{"formula": "TlLaSeTe", "sg": "R3m, no. 160", "case": "S on the Te site, 7.69% S doping", "xc": "HSE06", "calculated widest gap near the Fermi level [eV]": 1.944, "calculated gap between filled and empty levels [eV]": 1.944}
{"formula": "NaCoF3 (sodium cobalt fluoride)", "sg": "Cmcm, no. 63", "case": "O on the F site (site 1 of 2), substituted fraction x = 1/18", "xc": "HSE06", "calculated widest gap near the Fermi level [eV]": 2.214, "calculated gap between filled and empty levels [eV]": 2.214, "net spin moment of the cell [μB]": 19, "largest spin moment on one atom [μB]": 2.841}
{"formula": "Zn7MgS4Se4", "sg": "P1, no. 1", "case": "Hg on the Zn site (site 2 of 7), substituted fraction x = 1/14", "xc": "evGW0@r2SCAN", "calculated widest gap near the Fermi level [eV]": 2.679, "calculated gap between filled and empty levels [eV]": 2.679}
{"formula": "ordered Ga0.2Al0.8N", "sg": "Cm, no. 8", "xc": "GW (G₀W₀@r2SCAN)", "calculated widest gap near the Fermi level [eV]": 4.572, "calculated gap between filled and empty levels [eV]": 4.572}
{"formula": "zinc silicate-V", "sg": "Imma, no. 74", "case": "Nb on the Si site, substituted fraction x = 1/4", "xc": "rev-vdW-DF2+SOC", "remark": "doubtful: the moment doesn't fit the electron count, so bands are partly filled on this k-mesh", "calculated widest gap near the Fermi level [eV]": 2.225, "calculated gap between filled and empty levels [eV]": 0.000, "measured": "undoped Zn2SiO4 (willemite, R-3): band gap 5.4 eV"}
{"formula": "SrCO3", "sg": "Imm2", "case": "neutral O vacancy (4-fold site), 30-atom cell", "xc": "LDA", "calculated widest gap near the Fermi level [eV]": 2.875, "calculated gap between filled and empty levels [eV]": 2.875}
{"formula": "InGa2AlP4 (indium gallium aluminum phosphide)", "sg": "I-4, no. 82", "xc": "r2SCAN+rVV10", "calculated widest gap near the Fermi level [eV]": 1.888, "calculated gap between filled and empty levels [eV]": 1.888}
{"formula": "Hg5ZnS6", "sg": "P3m1", "case": "neutral Hg interstitial, 36-atom cell", "xc": "HSE06", "calculated widest gap near the Fermi level [eV]": 0.610, "calculated gap between filled and empty levels [eV]": 0.610}
{"formula": "SnGe3Si2N8", "sg": "R-3m, no. 166", "case": "B on the Si site, substituted fraction x = 1/4", "xc": "HSE06", "calculated widest gap near the Fermi level [eV]": 1.886, "calculated gap between filled and empty levels [eV]": 0.000, "net spin moment of the cell [μB]": 1, "largest spin moment on one atom [μB]": 0.409}
{"formula": "Cd6S2SeTe3", "sg": "P3m1", "case": "neutral Se-on-Te antisite (site 2 of 3), 36-atom cell", "xc": "DD-RSH-CAM", "calculated widest gap near the Fermi level [eV]": 1.223, "calculated gap between filled and empty levels [eV]": 1.223}
{"formula": "Sc2Se3", "sg": "P-31c", "case": "neutral O interstitial, 40-atom cell", "xc": "HISS", "calculated widest gap near the Fermi level [eV]": 2.220, "calculated gap between filled and empty levels [eV]": 2.220, "measured": "undoped Sc2Se3 (Fddd): band gap 2.13 eV"}
{"formula": "wurtzite zinc sulphide", "case": "Na on the Zn site, substituted fraction x = 1/18", "xc": "DD-RSH-CAM", "calculated widest gap near the Fermi level [eV]": 3.335, "net spin moment of the cell [μB]": 1, "largest spin moment on one atom [μB]": 0.080, "measured": "undoped ZnS (2H, P63mc): band gap 3.91 eV (2 K, gap at Gamma)"}
{"formula": "CaAl4O7 (CA2)", "sg": "C2/c, no. 15", "case": "Ge on the O site (site 1 of 4), substituted fraction x = 1/28", "xc": "r²SCAN", "calculated widest gap near the Fermi level [eV]": 1.919, "calculated gap between filled and empty levels [eV]": 1.919}
{"formula": "velikite (SnHgCu2S4)", "case": "Te on the Sn site, substituted fraction x = 1/5", "xc": "HSE06", "calculated widest gap near the Fermi level [eV]": 0.956, "calculated gap between filled and empty levels [eV]": 0.956, "measured": "undoped SnHgCu2S4 (I-42m): band gap 0.83 eV (powder, UV/Vis/NIR diffuse reflectance)"}
{"formula": "Cd6S5Se", "sg": "P-4m2, no. 115", "case": "Zn on the Cd site (site 1 of 3), substituted fraction x = 1/12", "xc": "HSE06", "calculated widest gap near the Fermi level [eV]": 1.984, "calculated gap between filled and empty levels [eV]": 1.984}
{"formula": "Sb2SSe2", "sg": "R3m, no. 160", "case": "As on the S site, substituted fraction x = 1/7", "xc": "HSE06+D3(BJ)", "calculated widest gap near the Fermi level [eV]": 0.343, "calculated gap between filled and empty levels [eV]": 0.000, "measured": "Sb2SSe2 (alloy, Pnma): band gap 1.25 eV (nanostructure, optical absorption)"}